Computed values

Task: estimate the DFT (r2SCAN) result for BaSn intermetallic (Cmcm) (remark: without LO-TO splitting).
Answer: highest-frequency Γ mode without LO–TO splitting 139 cm-1

Q: What does DFT (r2SCAN) give for CaBiO3 (P21/c) (remark: has imaginary modes; without LO-TO splitting)?
A: The highest-frequency Γ mode without LO–TO splitting is 572 cm-1.

Task: estimate the DFT (r2SCAN) result for LaCu₇O₁₂ (lanthanum copper oxide) (Im3̄) (remark: without LO-TO splitting).
Answer: highest-frequency Γ mode without LO–TO splitting 609 cm-1

Q: What does DFT (r2SCAN) give for ordered Mg₀.₅Zn₀.₅F₂ (Pnc2) (remark: without LO-TO splitting)?
A: The highest-frequency Γ mode without LO–TO splitting is 519 cm-1.

Q: What does DFT (r2SCAN) give for Sr₄NF₅ (Immm) (remark: without LO-TO splitting)?
A: The highest-frequency Γ mode without LO–TO splitting is 436 cm-1.

Q: What does r2SCAN+U give for MnZr₄(PO₄)₆ (R3̄) (remark: without LO-TO splitting)?
A: The highest-frequency Γ mode without LO–TO splitting is 1251 cm-1.

Task: estimate the DFT (r2SCAN) result for KNaGdTaO₅ (P4/nmm) (remark: without LO-TO splitting).
Answer: highest-frequency Γ mode without LO–TO splitting 820 cm-1

Task: estimate the r2SCAN+rVV10 result for SeS (P1) (remark: without LO-TO splitting).
Answer: highest-frequency Γ mode without LO–TO splitting 436 cm-1

Q: What does DFT (r2SCAN) give for MnCoSb (manganese cobalt antimonide) (Fm3̄m) (remark: without LO-TO splitting)?
A: The highest-frequency Γ mode without LO–TO splitting is 282 cm-1.

Task: estimate the r2SCAN+U result for Ca₃Co₂O₆ (calcium cobalt oxide) (C2/c) (remark: without LO-TO splitting).
Answer: highest-frequency Γ mode without LO–TO splitting 657 cm-1

Q: What does DFT (r2SCAN) give for LiInO₂ (lithium indate) (I4₁/amd) (remark: without LO-TO splitting)?
A: The highest-frequency Γ mode without LO–TO splitting is 562 cm-1.

Q: What does DFT (r2SCAN) give for Dy₃SbO₃ (C2/m) (remark: without LO-TO splitting)?
A: The highest-frequency Γ mode without LO–TO splitting is 552 cm-1.

Task: estimate the r2SCAN+rVV10 result for HgInAsSe (R3m) (remark: without LO-TO splitting).
Answer: highest-frequency Γ mode without LO–TO splitting 221 cm-1

Task: estimate the DFT (r2SCAN) result for LiAsF6 (R-3) (remark: without LO-TO splitting).
Answer: highest-frequency Γ mode without LO–TO splitting 684 cm-1
Experimentally, it has a highest zone-centre phonon of 712 cm⁻¹ (powder, infrared absorption).

Q: What does DFT (r2SCAN) give for LaFe₂P₂ (lanthanum iron phosphide) (I4/mmm) (remark: without LO-TO splitting)?
A: The highest-frequency Γ mode without LO–TO splitting is 360 cm-1.

Q: What does r2SCAN+U give for LiVO(PO₄) (LVOP) (Pnma) (remark: without LO-TO splitting)?
A: The highest-frequency Γ mode without LO–TO splitting is 1151 cm-1.

Q: What does DFT (r2SCAN) give for BaIr2P2 (I4/mmm) (remark: without LO-TO splitting)?
A: The highest-frequency Γ mode without LO–TO splitting is 433 cm-1.

Task: estimate the DFT (r2SCAN) result for famatinite-type Cu₃AsSe₄ (remark: without LO-TO splitting).
Answer: highest-frequency Γ mode without LO–TO splitting 228 cm-1

Task: estimate the r2SCAN+rVV10 result for Ag2CdSiTe3Se (Cm) (remark: without LO-TO splitting).
Answer: highest-frequency Γ mode without LO–TO splitting 380 cm-1

Task: estimate the DFT (r2SCAN) result for Cu3Au-type Mn₃Sb (remark: without LO-TO splitting).
Answer: highest-frequency Γ mode without LO–TO splitting 226 cm-1

Task: estimate the r2SCAN+U result for Ba₂FeNbO₆ (barium ferroniobate) (P6₃/mmc) (remark: without LO-TO splitting).
Answer: highest-frequency Γ mode without LO–TO splitting 808 cm-1

Task: estimate the r2SCAN+rVV10 result for CuInSe₂ (copper indium selenide) (I4̄2m) (remark: without LO-TO splitting).
Answer: highest-frequency Γ mode without LO–TO splitting 305 cm-1
When CuInSe2 (I-42d) is measured, the highest zone-centre phonon is 212 cm⁻¹ (unpolarised far-infrared reflectivity).

Q: What does PBEsol+U give for La₂MgIrO₆ (lanthanum magnesium iridium oxide) (R3̄) (remark: without LO-TO splitting)?
A: The highest-frequency Γ mode without LO–TO splitting is 709 cm-1.

Q: What does DFT (r2SCAN) give for KZn₄AsP₂ (R3̄m) (remark: without LO-TO splitting)?
A: The highest-frequency Γ mode without LO–TO splitting is 324 cm-1.

Task: estimate the DFT (r2SCAN) result for Na₂LiAlP₂ (sodium lithium aluminum phosphide) (Cmce) (remark: without LO-TO splitting).
Answer: highest-frequency Γ mode without LO–TO splitting 462 cm-1

Q: What does DFT (r2SCAN) give for PrRu₂P₂ (praseodymium ruthenium phosphide) (I4/mmm) (remark: without LO-TO splitting)?
A: The highest-frequency Γ mode without LO–TO splitting is 392 cm-1.

Q: What does r2SCAN+rVV10 give for CsSmMnSe₃ (cesium samarium manganese selenide) (Cmcm) (remark: without LO-TO splitting)?
A: The highest-frequency Γ mode without LO–TO splitting is 255 cm-1.

Task: estimate the DFT (r2SCAN) result for DyAgSe₂ (dysprosium silver selenide) (I4₁md) (remark: has imaginary modes; without LO-TO splitting).
Answer: highest-frequency Γ mode without LO–TO splitting 186 cm-1

Task: estimate the DFT (r2SCAN) result for RbK₂OsO₄ (rubidium potassium osmium oxide) (I4̄m2) (remark: has imaginary modes; without LO-TO splitting).
Answer: highest-frequency Γ mode without LO–TO splitting 858 cm-1

Q: What does DFT (r2SCAN) give for Pr₂Te₄O₁₁ (C2/c) (remark: without LO-TO splitting)?
A: The highest-frequency Γ mode without LO–TO splitting is 794 cm-1.

Task: estimate the r2SCAN+U result for V3O5 (P-1) (remark: without LO-TO splitting).
Answer: highest-frequency Γ mode without LO–TO splitting 713 cm-1

Task: estimate the r2SCAN+U result for Co3(C2O4)(SeO3)2 (C2/m) (remark: without LO-TO splitting).
Answer: highest-frequency Γ mode without LO–TO splitting 1637 cm-1